Calculated properties

Task: estimate the r2SCAN+rVV10 result for rhombohedral molybdenum(IV) sulfide.
Answer: V/N 18 Å^3/atom
In the lab, it shows a volume of 17.73 Å³/atom (diffraction).

Task: estimate the DFT (PBEsol) result for intermetallic Fe₁₃Mn₃ (space group P4/mmm, #123) (ε_biax = -1.5% in the (001) plane).
Answer: V/N 11 Å^3/atom

Task: estimate the DFT (PBEsol) result for nickel (space group Fm-3m, #225).
Answer: V/N 10 Å^3/atom
Experiment gives it a volume of 10.94 Å³/atom (293 K, diffraction).

Task: estimate the DFT (PBEsol) result for TaNb2C3 (space group P-6m2) (-1.2% biaxial strain in the (0001) plane).
Answer: V/N 13 Å^3/atom